First-principles data

Calculations on lutetium bismuth titanium oxide (LuBiTi2O6) in P4/mmm with LDA yield an a-axis lattice constant of 3.817 Å, a unit-cell parameter c of 7.821 Å, a density of 8.389 g/cm^3, an average nearest-neighbor distance ⟨dNN⟩ of 2.057 Å, a minimum first-shell distance around O of 1.878 Å and a maximum first-shell bond length around oxygen of 2.033 Å.

With PBEsol, we obtain for MgSiO3 in C2/m (-1% biaxial strain in the (001) plane) an a-axis lattice constant of 10.58 Å, a lattice parameter b of 2.773 Å, a unit-cell parameter c of 6.361 Å, a density of 3.684 g/cm^3, an average nearest-neighbor distance ⟨dNN⟩ of 1.772 Å and a minimum first-shell distance around Si of 1.620 Å. In the lab, unstrained MgSiO3 (phase not stated) shows a density of 3.192 g/cm³ (298 K).

Calculations on CuInW2O8 in P2 (-2% uniaxial strain along [001]) with PBEsol yield an a-axis lattice constant of 4.819 Å, a lattice parameter b of 5.836 Å, a unit-cell parameter c of 4.886 Å, a density of 8.146 g/cm^3, an average nearest-neighbor distance ⟨dNN⟩ of 1.893 Å and a minimum first-shell distance around Cu of 2.045 Å.

Calculations on Si2CN4 in Aea2 with PBEsol yield an a-axis lattice constant of 5.508 Å, a lattice parameter b of 14.01 Å, a unit-cell parameter c of 4.874 Å, a density of 2.194 g/cm^3 and an average nearest-neighbor distance ⟨dNN⟩ of 1.498 Å. In experiments on it, a = 5.44, b = 13.58, c = 4.81 Å (powder, diffraction, on the paper's own axes).